Calculated properties

When ZnCoSe2 (P-4m2) is calculated with r²SCAN+rVV10 (remark: not the ground state), the ΔE_f is -0.36 eV/atom.

We ran MACE-MPA-0 (machine-learned potential) on Ca2Ru2Zn (Immm) and found that its ΔE_f is -0.07 eV/atom.

We ran PBEsol on HfZr3CN2 (Imm2) and found that its ΔE_f is -1.43 eV/atom.

When Ca2Ga2O5 (Ima2) (-1% biaxial strain in the (001) plane) is calculated with HSE06, the theoretical E_gap is 4.15 eV.

We ran PBEsol+DMFT on La4Ni8AgHgSb6 (I-42m) and found that its largest persistent d-electron local moment in the paramagnet is 0.061 μB, its largest instantaneous d-shell moment m_inst is 0.958 μB and its mass enhancement m*/m is 1.218.

We ran mTASK on Bi3SbSeTe5 (Pm) and found that its theoretical E_gap is 0.85 eV.

When AlBiS (Cmc21) (biaxial ε_∥ = -2%, (001) plane) is calculated with MACE-MPA-0 (machine-learned potential), the V/N is 27.2 Å3/atom.

When NiAgSn2 (P21/m) is calculated with HSE06, the ΔE_f is -0.01 eV/atom.

When LaB2C (R-3m) is calculated with r2SCAN, the V/N is 13.0 Å3/atom.

When Ag3HgSe2 (R32) is calculated with r2SCAN, the mass density is 8.357 g cm⁻³, the mean NN distance is 2.782 Å, the length of lattice vector a is 7.028 Å, the c is 9.504 Å and the mean bond length between the Hg site and its 2 nearest neighbours is 2.870 Å.

When Fe2Au6Ni (C2/m) is calculated with PBEsol, the net magnetic moment μ is 0.76 μB/atom.

When 2H-BaNiO3 (P63/mmc) (-2% biaxial strain in the (11-20) plane) is calculated with r2SCAN, the hole effective mass m_h* harmonically averaged over directions is 1.925 mₑ, the E(ε) − E(0) is 8.382 meV/atom and the ⟨σ_∥⟩ (tension positive) is -4.898 GPa.

When C2H4O2SSe (Pc) (at 6 GPa) is calculated with r²SCAN+D3(BJ), the length of lattice vector a is 5.168 Å, the unit cell dimension b is 5.063 Å, the c is 8.148 Å, the mass density is 3.011 g cm⁻³, the mean NN distance is 1.278 Å and the shortest center-to-vertex distance in the O coordination polyhedron is 1.446 Å. When C2H4O2SSe (Pc) is measured, a = 5.62, b = 5.429 Å (single crystal, 173 K, single-crystal X-ray diffraction, on the paper's own axes).

We ran PBEsol+DMFT on TiZrVTe6 (Cm) (-0.8% biaxial strain in the (001) plane) and found that its largest persistent d-electron local moment in the paramagnet is 1.779 μB, its largest instantaneous d-shell moment m_inst is 2.416 μB and its mass enhancement m*/m is 2.483.

When HfTiZr2Pt2Si6 (Cm) is calculated with r²SCAN-L, the density of states within about 0.4 eV of the Fermi energy is 0.516 states/eV per atom.

When LaNi4Al2 (I4/mmm) is calculated with MACE-MPA-0 (machine-learned potential), the G_H is 45.91 GPa, the isotropic Young's modulus in the Voigt–Reuss–Hill (VRH) scheme is 120.7 GPa, the elastic tensor component C11 is 183.1 GPa, the elastic tensor component C12 is 92.64 GPa, the elastic tensor component C13 is 57.35 GPa and the elastic tensor component C33 is 196.7 GPa.